We ran PET-MAD-S 1.6 (machine-learned potential) on a sheet of Nb2MoS5Se and found that its energy of formation is -1.10 eV per atom.
We ran rev-vdW-DF2 on AlB₂GaN₄ in P3m1 and found that its theoretical smallest direct gap is 0.793 eV.
When Cd₃SSe₃Zn in Pm is calculated with Stillinger-Weber (force field), the volume is 25.6 Å³ per atom.
When Cs₂O₈RbTa in I4̄2m (biaxial ε_∥ = +3%, (001) plane) is calculated with DFT (LDA), the theoretical band gap is 3.42 eV.
When Rb2RuF6 in P-3m1 is calculated with DFT-PBE, the net moment is 0.22 μB per atom.
We ran DFT-PBEsol on xenotime YPO4 in I41/amd and found that its volume is 11.9 Å³ per atom. As measured, YPO4 (I41/amd) has a volume of 11.94 Å³/atom (diffraction).
We ran rSCAN on stannite Cu2HgSnSe4 in I-42m and found that its energy of formation is -0.33 eV per atom.
We ran DFT-PBEsol on Al₂InN₄Sc in P2/m and found that its shear modulus (Hill average) is 146.6 GPa, its Young's modulus (Hill average) is 360.7 GPa, its Poisson's ratio (Hill average) is 0.231, its longitudinal speed of sound in a polycrystal is 8.682 km/s and its transverse speed of sound in a polycrystal is 5.137 km/s.
We ran DFT-PBEsol on Co4HfNbSi4 in Cmmm (remark: doubtful: it includes the strain energy of another functional's geometry) and found that its energy of formation is -0.71 eV per atom.
We ran DFT-PBEsol on Co₃Mn₃N₂Ni₂ in P4̄m2 and found that its theoretical band gap is 0.00 eV.
When AsBaCa₂P in P4mm (biaxial ε_∥ = +0.8%, (100) plane) is calculated with DFT-PBE, the lattice constant c is 7.288 Å, the density is 2.890 g/cm³, the mean distance to the nearest neighbour is 2.884 Å, the shortest distance from P to its first shell of neighbours is 2.759 Å, the longest distance from P to its first shell of neighbours is 3.057 Å and the strain normal to the (100) plane is -0.457 %.
When 1T-PtTe₂ is calculated with optB88-vdW (remark: doubtful: it relaxed to a cell whose proportions differ from the given one's by over 8%), the density of states at the Fermi level is 0.436 states/eV per atom and the mean Fermi velocity is 4.722 10⁵ m/s.